Formula & Symmetry & Case & Functional & Remark & Result & measured \\
\hline
tetragonal Sb1 Sr1 Ti1 & I4/mmm & - & hybrid DFT (HSE06) & - & elastic stiffness c44 32.43 GPa; Hill-averaged Poisson ratio 0.225; polycrystalline P-wave velocity 3.953 km/s; transverse wave speed cT in a polycrystalline solid 2.354 km/s; Debye temperature from elastic wave velocities 256.7 K & - \\
tetragonal Ag2 Ba1 Se4 Si1 & I-42m & (001) biaxial strain, ε = +0.5% & DFT (LDA) & - & average volume per atom 24.5 A^3/atom & - \\
MgPb3S4 & P3m1 & - & DFT (r2SCAN) & - & hole effective mass mh* harmonically averaged over directions 0.838 m0 & - \\
SiTe2 & C2/c & - & HSE06+D3 & - & calculated band gap Eg 1.38 eV & - \\
tetragonal P3 Sb1 Si4 Ta2 V2 & I4mm & - & DFT (r2SCAN) & - & ΔEf -0.43 eV per atom & - \\
trigonal Ba1 O2 Zn1 & P3_121 & - & DFT (LDA) & - & ε∞ (isotropic average) 4.230; static refractive index n(0) averaged over directions 2.057; optical birefringence (extraordinary minus ordinary) 0.014 & - \\
CdZn6Se7 & R3m & - & DFT (r2SCAN) & - & minimum optical phonon frequency ω_min at the Γ point (imaginary modes negative) 25.54 cm^-1; directionally averaged lattice thermal conductivity κL at 300 K 7.938 W/(m K); 300 K lattice thermal conductivity (LTC) transverse to the c axis 8.863 W/(m K); c-axis lattice thermal conductivity at 300 K 6.088 W/(m K); average κL at 300 K (isotopically pure) 8.273 W/(m K) & - \\
hexagonal Ag1 Al2 Cu1 & P6_3mc & - & hybrid DFT (HSE06) & - & average volume per atom 15.6 A^3/atom & - \\
rhombohedral Hg1 S4 Zn3 & R3m & - & DFT (r2SCAN) & - & ΔEf -0.78 eV per atom & - \\
tetragonal Si1 Ta2 & I4/mcm & [100] axis strained uniaxially by +1.2% & MACE-MPA-0 (machine-learned potential) & - & strain energy Es 1.906 meV/atom; stress along the uniaxial loading direction (positive for tension) 3.154 GPa & - \\
rhombohedral Mg6 Se1 Te5 & R3 & - & PBEsol+D3(BJ) & - & me* 0.18 m0 & - \\
hexagonal Ba1 O1 & P6_3/mmc & initial structure: wurtzite & DFT-PBEsol & without LO-TO splitting & highest Γ-point phonon frequency 253 cm^-1 & Ba1 O1 (Fm-3m): highest zone-centre phonon 146 cm⁻¹ (infrared TO mode) \\
rhombohedral Ba1 Cu1 Ir2 & R3m & (0001) biaxial strain, ε = -3.6% & DFT-PBEsol & - & near-Fermi-level density of states (DOS, window half-width ≈ 0.2 eV) 0.946 states/eV per atom; mean Fermi velocity ⟨vF⟩ 2.913 10⁵ m/s; strain energy Es 72.03 meV/atom; mean in-plane stress σ∥ (positive = tensile) -14.98 GPa & - \\
trigonal Ba3 O9 Pb1 Ta2 & P-3m1 & - & hybrid DFT (HSE06) & - & average volume per atom 15.9 A^3/atom & - \\
LaGaSe2 & P21 & +1% biaxial strain in the (001) plane & hybrid DFT (HSE06) & - & calculated band gap Eg 1.10 eV & - \\
orthorhombic Al1 Ru1 & Pmmn & - & AM05 & - & near-Fermi-level density of states (DOS, window half-width ≈ 0.2 eV) 1.035 states/eV per atom; mean Fermi velocity ⟨vF⟩ 3.226 10⁵ m/s & - \\
rhombohedral H5 K1 Na4 & R-3m & - & SCAN+rVV10 & - & average volume per atom 14.9 A^3/atom & - \\
SrPdCu2 & R-3m & - & DFT-PBEsol & - & average volume per atom 20.0 A^3/atom & - \\
orthorhombic As1 In5 N2 P2 & Imm2 & - & HISS & - & calculated band gap Eg 0.67 eV & - \\
cubic Cl6 Rb1 V1 & F-43m & - & DFT-PBEsol & doubtful & ε∞ (isotropic average) 4.374; static refractive index n(0) averaged over directions 2.091 & - \\
monoclinic Al2 Mo1 W1 & Pm & - & DFT-PBEsol & - & near-Fermi-level density of states (DOS, window half-width ≈ 0.2 eV) 0.501 states/eV per atom; Voigt–Reuss–Hill shear modulus 86.87 GPa; Hill-averaged Young's modulus 227.1 GPa; polarization-averaged intraband plasma energy 5.097 eV; direction-averaged ρλ 10.78 10⁻¹⁶ Ω m²; Hill-averaged Poisson ratio 0.307 & - \\
orthorhombic Al1 In1 P1 Sb1 & Pmm2 & in the InGaPSb lattice & DFT (r2SCAN) & - & mean nearest-neighbour distance 2.567 angstrom; mean Al-site bond distance (CN = 4) 2.497 angstrom & - \\
cubic Cu4 Er1 In1 & F-43m & in the ErAuCu4 lattice & LDA+U & - & near-Fermi-level density of states (DOS, window half-width ≈ 0.2 eV) 0.096 states/eV per atom; spin polarization near the Fermi level -2.54 %; largest local spin magnetic moment μ_spin 2.944 μ_B & - \\
monoclinic InSe & - & - & B1WC & - & calculated Eg^dir 2.026 eV & InSe (layered): smallest direct gap 1.42 eV (optical) \\
Rb2KTeH & P4/mmm & - & DFT (r2SCAN) & - & total (electronic + ionic) dielectric constant 11.3 & - \\
tetragonal Al4 Ga1 Ir5 & P4/mmm & - & DFT-PBEsol & - & ΔEf -0.82 eV per atom & - \\
cubic Cl6 Ir1 Na1 Rb2 & Fm-3m & - & mBJ & - & hole effective mass mh* harmonically averaged over directions 3.295 m0 & - \\
trigonal Ir3 Mg2 Sb1 & P-3m1 & - & r²SCAN+SOC & doubtful: the average over energy may be far from the value at the Fermi level itself, and can even change the other way & near-Fermi-level density of states (DOS, window half-width ≈ 0.2 eV) 0.430 states/eV per atom & - \\
L12 MnPt3 & - & (110) in-plane biaxial strain of +1.6%, no out-of-plane cell relaxation & DFT (r2SCAN) & - & mean nearest-neighbour distance 2.764 angstrom; d_min(Pt–first shell) 2.764 angstrom; d_max from Pt to its first coordination shell 2.809 angstrom & - \\
orthorhombic Ga1 O1 & Imm2 & - & vdW-DF2 & - & average volume per atom 16.9 A^3/atom & - \\
orthorhombic Sb2Se3 & Pnma & - & PET-OMat-S+D3(BJ) (machine-learned potential) & - & ΔEf -0.27 eV per atom & formation enthalpy -127.6 kJ/mol (orthorhombic, 298 K) \\
cubic Ga1 Hf1 Ir1 Mg1 & F-43m & - & DFT (LDA) & - & ΔEf -0.55 eV per atom & - \\